orthorhombic ordered In0.75Ga0.25P in Amm2, No. 38, +0.75% biaxial strain parallel to (001)
functional: GLLB-SC
directional harmonic mean hole mass ⟨1/m_h*⟩⁻¹: 0.200 m0

hexagonal BaS in P63/mmc, No. 194, +2.4% [1-100] uniaxial strain, lateral dimensions fixed
functional: DFT-PBEsol
average nearest-neighbour interatomic distance: 3.194 Å
shortest S nearest-neighbour distance: 3.194 Å
first-shell S bond distance (max.): 3.206 Å

Cs4Au6S5 in P31m, at 0.5 GPa
functional: HSE06@PBE
computed E_g (direct): 3.157 eV

MoOS in P4/nmm
functional: r2SCAN+rVV10
mean density of states in a window of roughly ±0.2 eV centred on E_F: 0.522 states/eV per atom

tetragonal TiSiO4 in I-4, No. 82, +0.5% biaxial strain parallel to (110)
functional: DFT-PBE
cell volume per atom: 21 Å3/atom

AgCuSe in Cmcm, at 5 GPa
functional: DFT (LDA)
cell volume per atom: 17 Å3/atom
expt.: AgCuSe (Pmmn) at ambient pressure: volume 17.57 Å³/atom (diffraction)

tetragonal PbIn4Te3 in I4/mcm, No. 140
functional: PET-OMAD-S (machine-learned potential)
Voigt–Reuss–Hill shear modulus: 14.40 GPa
Young's modulus (Voigt–Reuss–Hill average): 37.67 GPa
elastic stiffness coefficient c11: 50.07 GPa
elastic stiffness coefficient c12: 29.41 GPa
elastic stiffness coefficient c13: 18.68 GPa
elastic stiffness coefficient c33: 60.36 GPa

rhombohedral KO3Br in R3m, No. 160, +2.4% [1-100] uniaxial strain, lateral dimensions fixed
functional: DFT-PBE
ε(0): 7
expt.: unstrained KO3Br (R3m): static permittivity 7.3 (298 K, at 2 MHz)

orthorhombic SnCdSeTe in Ima2, No. 46
functional: SevenNet-0 (machine-learned potential)
lowest Γ-point phonon frequency excluding acoustic modes (imaginary reported as negative): -32.29 cm⁻¹

orthorhombic Sn8AuNi in C222, No. 21, +2% (001) biaxial strain, out-of-plane dimension fixed
functional: optB88-vdW
computed band gap: 0.0 eV

hexagonal Cu2SbNi3O8 in P63mc, No. 186
functional: PBE+U
magnetic moment: 0.2 μB per atom

tetragonal SiZrO4 in I-4m2, No. 119, -3.6% (001) biaxial strain, out-of-plane dimension fixed
functional: DFT-PBE
strain energy: 44.69 meV/atom
average of the two in-plane principal stresses (tension taken as positive): -18.18 GPa

rhombohedral TiSeTe in R3m, No. 160
functional: DFT-PBEsol
remark: doubtful: it includes the strain energy of another functional's geometry
E_f: -0.8 eV atom⁻¹

In6TeS2Se3, ultrathin sheet
functional: DFT-r2SCAN
remark: doubtful
electron affinity: 4.2 eV

Sn3PbO4, ultrathin sheet
functional: rVV10
remark: doubtful
ionization energy: 5.4 eV

cubic Fe in Fm-3m, No. 225, +3% biaxial strain parallel to (110)
functional: DFT-PBEsol
remark: doubtful
strain perpendicular to the (110) plane: -0.701 %